Calculated properties

crystal & space group & case & functional & remark & top zone-centre optical mode [cm-1] & measured \\
\hline
B3 N2 P1 & #119 & - & GGA-PBEsol & without LO-TO splitting & 1034 & - \\
Al1 As2 B1 & #156 & - & GGA-PBEsol & without LO-TO splitting & 623 & - \\
Ge1 Si1 W1 & #107 & - & PET-OMAD-S (machine-learned potential) & without LO-TO splitting & 357 & - \\
ZB InP & - & +1% [111] uniaxial strain & GFN1-xTB (tight binding) & without LO-TO splitting & 331 & unstrained InP (zinc blende (B3), F-43m): highest zone-centre phonon = 306.9 cm⁻¹ (confocal micro-Raman) \\
tetragonal rutile SnO2 & - & +0.5% [001] uniaxial strain & PET-MAD-S 1.6 (machine-learned potential) & without LO-TO splitting & 759 & unstrained SnO2 (rutile, P42/mnm): highest zone-centre phonon = 779.2 cm⁻¹ (powder, Raman) \\
ordered Ga0.5Al0.5P & #156 & - & GGA-PBEsol & without LO-TO splitting & 436 & - \\
Al1 N4 P3 & #215 & - & GGA-PBEsol & without LO-TO splitting & 454 & - \\
hcp Re & P63/mmc & -1.2% biaxial strain in the (0001) plane & PET-OMAD-S (machine-learned potential) & without LO-TO splitting & 147 & - \\
β-cristobalite SiO2 & I-42d & +1% biaxial strain in the (001) plane & GGA-PBEsol & without LO-TO splitting & 1117 & unstrained SiO2 (P42/mnm): highest zone-centre phonon = 966.2 cm⁻¹ (Raman) \\
L12 TaCo3 & #221 & - & EAM (force field) & without LO-TO splitting & 285 & - \\
CsCl-type ZnY & - & - & GGA-PBEsol & without LO-TO splitting & 148 & - \\
layered LiRhO2 & #166 & +0.8% [11-20] uniaxial strain & PET-OMat-S (machine-learned potential) & without LO-TO splitting & 494 & - \\
fluorite-type SrCl2 & - & - & PBE+D3(BJ) & without LO-TO splitting & 182 & - \\
sphalerite ZnSe & - & (111)-plane biaxial strain: -1% & Stillinger-Weber (force field) & without LO-TO splitting & 342 & unstrained ZnSe (zinc blende, F-43m): highest zone-centre phonon = 205 cm⁻¹ (powder, 300 K, Raman scattering) \\
Cd1 S3 Zn2 & #119 & - & GGA-PBEsol & without LO-TO splitting & 317 & - \\
Ga1 Pb1 Y1 & #216 & - & LDA & without LO-TO splitting & 166 & - \\
O4 Si1 Ti1 & #216 & - & LDA & without LO-TO splitting & 1093 & - \\
tetragonal SiS2 & #122 & - & GGA-PBEsol & without LO-TO splitting & 541 & SiS2 (bulk chain structure of edge-sharing tetrahedra, Ibam): highest zone-centre phonon = 630 cm⁻¹ (Raman) \\
Hg1 O2 Sr1 & #166 & - & GGA-PBEsol & without LO-TO splitting & 650 & - \\
Cu1 Rh1 & #164 & - & r²SCAN & without LO-TO splitting & 253 & - \\
CaC2-type BaO2 & - & - & GGA-PBEsol & without LO-TO splitting & 920 & highest zone-centre phonon = 843 cm⁻¹ (powder, Raman) \\
NaCl-type CaS & - & (111)-plane biaxial strain: -1.6% & GGA-PBEsol & without LO-TO splitting & 243 & unstrained CaS (Fm-3m): highest zone-centre phonon = 229 cm⁻¹ (single crystal, infrared reflection) \\
Cd1 Cl2 & #58 & - & PET-OMAD-S (machine-learned potential) & without LO-TO splitting & 273 & - \\
ordered Mg0.5Zn0.5O & #166 & - & rigid-ion Morse (force field) & without LO-TO splitting & 706 & - \\